First-principles data

| crystal | symmetry | case | method | result | measured |
|---|---|---|---|---|---|
| SrIr₂ intermetallic | Fd3̄m | -2.4% uniaxial strain along [111] | DFT-PBE | lattice constant a 7.732 Å; density 13.57 g/cm³; mean distance to the nearest neighbour 2.857 Å; shortest distance from Sr to its first shell of neighbours 3.162 Å; longest distance from Sr to its first shell of neighbours 3.372 Å; mean transverse strain 0.811 % | unstrained SrIr2 (C15, Fd-3m): a = 7.7 Å |
| wurtzite GaN | P6₃mc | - | DFT-PBEsol | lattice constant a 3.181 Å; lattice constant c 5.184 Å; density 6.120 g/cm³; mean distance to the nearest neighbour 1.945 Å; shortest distance from Ga to its first shell of neighbours 1.945 Å; longest distance from Ga to its first shell of neighbours 1.952 Å | a = 3.189, c = 5.185 Å (wurtzite, 298 K), density 6.15 g/cm³ (wurtzite) |
| delta-WN | - | -1.5% biaxial strain in the (0001) plane | DFT-PBEsol | lattice constant a 2.804 Å; lattice constant c 2.915 Å; density 16.55 g/cm³; mean distance to the nearest neighbour 2.178 Å; shortest distance from N to its first shell of neighbours 2.178 Å; longest distance from N to its first shell of neighbours 2.178 Å | WN (hexagonal, WC type (Bh), P-6m2): a = 2.893, c = 2.826 Å (possibly oxygen-containing); unstrained WN (hexagonal, P-6m2): density 15940 kg/m³ |
| tantalum titanium silicide (TaTiSi₂) | Cmmm | +0.8% biaxial strain in the (010) plane | DFT (LDA) | lattice constant a 3.538 Å; lattice constant b 4.423 Å; lattice constant c 7.504 Å; density 8.061 g/cm³; mean distance to the nearest neighbour 2.560 Å; shortest distance from Si to its first shell of neighbours 2.541 Å | - |
| WSnS4 | Cmmm | at 3 GPa | DFT-PBEsol | lattice constant a 7.877 Å; lattice constant b 7.974 Å; lattice constant c 3.866 Å; density 5.892 g/cm³; mean distance to the nearest neighbour 2.383 Å; mean distance from the W site to its 6 nearest neighbours 2.372 Å | - |
| lanthanum silver zirconium oxide (LaAgZr₂O₆) | P4/mmm | at 8 GPa | DFT-PBE | lattice constant a 4.022 Å; lattice constant c 8.324 Å; density 6.477 g/cm³; mean distance to the nearest neighbour 2.193 Å; mean distance from the Zr site to its 6 nearest neighbours 2.054 Å | - |
| CaPb₃ intermetallic | Pm3̄m | - | DFT-PBEsol | lattice constant a 4.864 Å; density 9.548 g/cm³; mean distance to the nearest neighbour 3.439 Å | a = 4.901 Å (Cu3Au type, at 75.2 at.% Pb) |
| cadmium tin chloride (CdSnCl₄) | C2/m | - | rev-vdW-DF2 | lattice constant a 11.74 Å; lattice constant b 4.006 Å; lattice constant c 7.132 Å; density 3.778 g/cm³; mean distance to the nearest neighbour 2.697 Å; β of the conventional cell 102.2 ° | - |
| KRbSn2O3 | R-3m | - | DFT (LDA) | lattice constant a 5.948 Å; lattice constant c 14.27 Å; density 4.673 g/cm³; mean distance to the nearest neighbour 2.293 Å; shortest distance from K to its first shell of neighbours 2.974 Å; longest distance from K to its first shell of neighbours 2.974 Å | - |
| V2STe2 | P3m1 | -3.6% biaxial strain in the (0001) plane | DFT-PBE | lattice constant a 3.680 Å; lattice constant c 8.940 Å; density 6.162 g/cm³; mean distance to the nearest neighbour 2.468 Å; shortest distance from V to its first shell of neighbours 2.125 Å; longest distance from V to its first shell of neighbours 2.697 Å | - |
| lead cadmium sulfide (PbCd₂S₃) | Cc | -2.4% uniaxial strain along [010] | DFT-PBEsol | lattice constant a 7.531 Å; lattice constant b 13.26 Å; lattice constant c 7.018 Å; density 5.380 g/cm³; mean distance to the nearest neighbour 2.554 Å; shortest distance from Cd to its first shell of neighbours 2.514 Å | - |
| tungsten phosphide (WP₂) | Cmc2₁ | - | DFT-PBEsol | lattice constant a 3.152 Å; lattice constant b 11.14 Å; lattice constant c 4.960 Å; density 9.372 g/cm³; mean distance to the nearest neighbour 2.268 Å; shortest distance from W to its first shell of neighbours 2.475 Å | a = 3.168, b = 11.165, c = 4.975 Å (295 K, X-ray diffraction, on the paper's own axes), density 9.17 g/cm³ (MoP2 type) |
| gadolinium thallium silicide (Gd₂TlSi₃) | Fddd | - | PBE+U | lattice constant a 8.208 Å; lattice constant b 15.98 Å; lattice constant c 16.32 Å | - |
| lanthanum aluminum zirconium oxide (LaAlZrO₅) | Amm2 | at 6 GPa | DFT-r2SCAN | lattice constant a 12.11 Å; lattice constant b 3.853 Å; lattice constant c 10.07 Å; density 4.765 g/cm³; mean distance to the nearest neighbour 1.913 Å; mean distance from the La site to its 6 nearest neighbours 2.398 Å | - |
| lithium zinc aluminum antimonide (Li₂Zn₂AlSb) | R3m | +2% uniaxial strain along [0001] | DFT (LDA) | lattice constant a 4.325 Å; lattice constant c 19.63 Å; density 4.595 g/cm³; mean distance to the nearest neighbour 2.616 Å; shortest distance from Li to its first shell of neighbours 2.682 Å; longest distance from Li to its first shell of neighbours 3.274 Å | - |
| scandium indium aluminum nitride (ScInAlN₃) | P3m1 | -0.5% biaxial strain in the (0001) plane | DFT-PBEsol | lattice constant a 3.106 Å; lattice constant c 7.629 Å; density 5.959 g/cm³; mean distance to the nearest neighbour 2.165 Å; shortest distance from N to its first shell of neighbours 2.101 Å; longest distance from N to its first shell of neighbours 2.303 Å | - |
| GeSiO₄ | Cmmm | at 6 GPa | DFT-PBE | lattice constant a 6.068 Å; lattice constant b 6.136 Å; lattice constant c 2.789 Å; density 5.268 g/cm³; mean distance to the nearest neighbour 1.810 Å; mean distance from the Ge site to its 6 nearest neighbours 1.885 Å | - |
| indium aluminum nitride (In₅Al₃N₈) | P3m1 | +0.8% biaxial strain in the (0001) plane | DFT-PBE | lattice constant a 3.422 Å; lattice constant c 22.20 Å; density 5.658 g/cm³; mean distance to the nearest neighbour 2.022 Å; shortest distance from N to its first shell of neighbours 1.881 Å; longest distance from N to its first shell of neighbours 2.207 Å | - |
| Ga₃PO₇ | R3m | - | DFT-PBE | lattice constant a 8.018 Å; lattice constant c 6.822 Å; density 4.618 g/cm³; mean distance to the nearest neighbour 1.733 Å; shortest distance from O to its first shell of neighbours 1.529 Å; longest distance from O to its first shell of neighbours 1.918 Å | a = 7.885, c = 6.727 Å (293 K, diffraction), density 4.807 g/cm³ (single crystal, 293 K, X-ray density, single-crystal XRD) |
| niobium molybdenum nitride (NbMo₃N₄) | P3̄m1 | - | DFT-r2SCAN | lattice constant a 2.871 Å; lattice constant c 11.43 Å; density 8.887 g/cm³; mean distance to the nearest neighbour 2.183 Å | - |
| Ti₂InN MAX phase | - | - | DFT-PBEsol | lattice constant a 3.053 Å; lattice constant c 13.90 Å; density 6.647 g/cm³; mean distance to the nearest neighbour 2.299 Å | a = 3.07, c = 13.97 Å (hexagonal), density 6.54 g/cm³ (hexagonal, X-ray density) |
| lanthanum cobalt copper antimonide (La₂CoCuSb₄) | P4̄m2 | -0.75% biaxial strain in the (001) plane | DFT-PBEsol | lattice constant a 4.352 Å; lattice constant c 9.978 Å; density 7.797 g/cm³; mean distance to the nearest neighbour 2.865 Å; shortest distance from La to its first shell of neighbours 3.253 Å; longest distance from La to its first shell of neighbours 3.777 Å | - |
| NaPb3 | Pm-3m | - | DFT-PBEsol | lattice constant a 4.850 Å; density 9.381 g/cm³; mean distance to the nearest neighbour 3.430 Å | a = 4.87 Å (L1_2) |
| HfZrO4 | P-4m2 | - | DFT-PBEsol | lattice constant a 3.568 Å; lattice constant c 5.163 Å; density 8.433 g/cm³; mean distance to the nearest neighbour 2.062 Å | - |
| Mg₄Se₃Te | Cm | -1.5% biaxial strain in the (001) plane | DFT-PBEsol | lattice constant a 15.50 Å; lattice constant b 4.244 Å; lattice constant c 7.511 Å; density 3.493 g/cm³; mean distance to the nearest neighbour 2.585 Å; shortest distance from Mg to its first shell of neighbours 2.552 Å | - |
| rhombohedral ScCuO₂ | - | at 3 GPa | DFT-PBEsol | lattice constant a 3.178 Å; lattice constant c 16.95 Å; density 4.722 g/cm³; mean distance to the nearest neighbour 1.881 Å; shortest distance from Cu to its first shell of neighbours 1.809 Å; longest distance from Cu to its first shell of neighbours 1.809 Å | ScCuO2 (3-layer polytype, R-3m) at ambient pressure: a = 3.22, c = 17.1 Å (powder) |
| SnSSe | Cm | +2.4% biaxial strain in the (100) plane | PBE+D3(BJ) | lattice constant a 13.35 Å; lattice constant b 3.849 Å; lattice constant c 8.965 Å; density 5.144 g/cm³; mean distance to the nearest neighbour 2.626 Å; shortest distance from Sn to its first shell of neighbours 2.567 Å | - |
| tantalum niobium carbide (TaNb₂C₃) | Immm | -0.75% uniaxial strain along [001] | DFT-r2SCAN | lattice constant a 3.173 Å; lattice constant b 4.482 Å; lattice constant c 9.427 Å; density 9.977 g/cm³; mean distance to the nearest neighbour 2.228 Å; shortest distance from Ta to its first shell of neighbours 2.217 Å | - |
| Si₇C | C2/m | +2.25% biaxial strain in the (001) plane | DFT-r2SCAN | lattice constant a 24.56 Å; lattice constant b 3.728 Å; lattice constant c 6.301 Å; density 2.412 g/cm³; mean distance to the nearest neighbour 2.163 Å; shortest distance from C to its first shell of neighbours 1.969 Å | - |
| titanium niobium nitride (Ti₆NbN₇) | R3̄m | - | DFT-PBE | lattice constant a 3.015 Å; lattice constant c 52.03 Å; density 5.814 g/cm³; mean distance to the nearest neighbour 2.129 Å; shortest distance from N to its first shell of neighbours 2.112 Å; longest distance from N to its first shell of neighbours 2.207 Å | - |
| hafnium zirconium aluminum carbide (Hf₃Zr₃Al₆C₁₀) | P3m1 | at 2.5 GPa | DFT-PBE | lattice constant a 3.333 Å; lattice constant c 27.47 Å; density 6.857 g/cm³; mean distance to the nearest neighbour 2.137 Å; shortest distance from Al to its first shell of neighbours 1.924 Å; longest distance from Al to its first shell of neighbours 2.054 Å | - |
| α-berlinite (AlPO₄) | - | -1% biaxial strain in the (0001) plane | DFT-PBE | lattice constant a 5.005 Å; lattice constant c 11.21 Å; density 2.497 g/cm³; mean distance to the nearest neighbour 1.585 Å; shortest distance from P to its first shell of neighbours 1.549 Å; longest distance from P to its first shell of neighbours 1.550 Å | unstrained AlPO4 (P3121): a = 4.946, c = 10.953 Å (diffraction); unstrained AlPO4 (berlinite, P3121): density 2.58 g/cm³ |